With r2SCAN meta-GGA, we obtain for LaSb$_2$B$_2$N (I4/mmm) a mean atomic volume of 18.6 Å3/atom.
With r2SCAN meta-GGA, we obtain for Al$_4$NiCuIr$_2$ (C222) a mean atomic volume of 13.1 Å3/atom.
Calculations on InNi$_2$Mg (P4/mmm) with SOGGA yield a mean atomic volume of 14.1 Å3/atom.
Calculations on Al$_2$GaIn$_2$N$_5$ (R3m) with r2SCAN+D3(BJ)-ATM yield a mean atomic volume of 12.5 Å3/atom.
With HSE06 hybrid DFT, we obtain for Cd$_2$Pb$_2$S$_3$Se (R$\bar{3}$m) a mean atomic volume of 23.9 Å3/atom.
Calculations on Sc$_4$CaSrO$_8$ (F$\bar{4}$3m) with MS1 yield a mean atomic volume of 14.1 Å3/atom.
Calculations on GaCuLaCa (F$\bar{4}$3m) with PET-MAD-S 1.6 (machine-learned potential) yield a mean atomic volume of 24.3 Å3/atom.
With HSE06 hybrid DFT, we obtain for HgTl$_2$SiSe$_4$ (I$\bar{4}$2m) (under an applied pressure of 2 GPa) a mean atomic volume of 26.2 Å3/atom.
Calculations on Al$_2$Ga$_3$InN$_6$ (Pmm2) with PET-OMAD-S (machine-learned potential) yield a mean atomic volume of 11.7 Å3/atom.
With HSE06 hybrid DFT, we obtain for Rh$_5$Ti (Cmmm) a mean atomic volume of 13.7 Å3/atom.
Calculations on ordered In$_{0.5}$Al$_{0.5}$Te (C2/m) with SevenNet-0 (machine-learned potential) yield a mean atomic volume of 29.5 Å3/atom.
Calculations on GaBP$_2$ (P3m1) (uniaxial strain ε = +2% along [1$\bar{1}$00]) with PET-OMAD-S (machine-learned potential) yield a mean atomic volume of 15.7 Å3/atom.
With r2SCAN meta-GGA, we obtain for W$_4$Ta (R$\bar{3}$m) a mean atomic volume of 16.2 Å3/atom.
Calculations on CdHgZnS3 (Pmm2) with DFT (PBEsol) yield a mean atomic volume of 22.9 Å3/atom.
With DFT-LDA, we obtain for BiK$_3$F$_6$ (R3) a mean atomic volume of 18.0 Å3/atom.
With SevenNet-l3i5 (machine-learned potential), we obtain for K3RbCl4F4 (No. 38) a mean atomic volume of 24.3 Å3/atom.
With BEEF-vdW, we obtain for ZnPt$_3$CaSr (R3m) (uniaxial strain ε = -0.75% along [1$\bar{1}$00]) a mean atomic volume of 20.0 Å3/atom.
Experiment gives Ag2Ba (Imma) a volume of 27.99 Å³/atom (293 K, diffraction). With SOGGA, we obtain for Ag$_2$Ba (P6/mmm) a mean atomic volume of 27.8 Å3/atom.
With DFT (PBEsol), we obtain for SnGe$_2$ (P$\bar{3}$m1) (biaxial ε$_∥$ = +1%, (0001) plane) a mean atomic volume of 27.1 Å3/atom.
With r2SCAN meta-GGA, we obtain for ordered Mg$_{0.4}$Zn$_{0.6}$Se (R3m) a mean atomic volume of 24.1 Å3/atom.
With rVV10, we obtain for Sr$_2$TeI$_2$ (P$\bar{3}$m1) a mean atomic volume of 42.1 Å3/atom.
In experiments on unstrained InN (P63mc), the volume is 15.39 Å³/atom (diffraction). Calculations on indium mononitride (F$\bar{4}$3m) (uniaxial strain ε = -1% along [110]) with DFT (PBEsol) yield a mean atomic volume of 15.4 Å3/atom.
Calculations on Ru$_5$Ti (Cmmm) with BEEF-vdW yield a mean atomic volume of 14.3 Å3/atom.
With DFT (PBEsol), we obtain for AlIn$_2$ScN$_4$ (R$\bar{3}$m) (under an applied pressure of 2 GPa) a mean atomic volume of 11.1 Å3/atom.
Experimentally, Cs2TiF6 (P-3m1) has a volume of 18.59 Å³/atom (295 K, diffraction). Calculations on cesium hexafluorotitanate(IV) (Fm$\bar{3}$m) with PET-MAD-S 1.6 (machine-learned potential) yield a mean atomic volume of 20.1 Å3/atom.
Calculations on Ga$_7$PAs$_6$ (R3m) with GFN1-xTB (tight binding) yield a mean atomic volume of 23.8 Å3/atom.
Calculations on Cu$_2$MgSiSeTe$_3$ (Cm) with r2SCAN meta-GGA yield a mean atomic volume of 26.2 Å3/atom.
With SCAN+rVV10, we obtain for Na2PdPtP2S8 (Fmmm) a mean atomic volume of 22.6 Å3/atom.
Calculations on BiHgRb$_2$ (Cmcm) with SG4 yield a mean atomic volume of 41.0 Å3/atom.
With r2SCAN meta-GGA, we obtain for LaBaTe$_2$ (R$\bar{3}$m) a mean atomic volume of 38.3 Å3/atom.
With r2SCAN meta-GGA, we obtain for SnScBa$_2$O$_6$ (Fm$\bar{3}$m) a mean atomic volume of 14.4 Å3/atom.
With r2SCAN+D3(BJ)-ATM, we obtain for Sn$_2$HfS$_6$ (R$\bar{3}$) (under an applied pressure of 2 GPa) a mean atomic volume of 21.9 Å3/atom.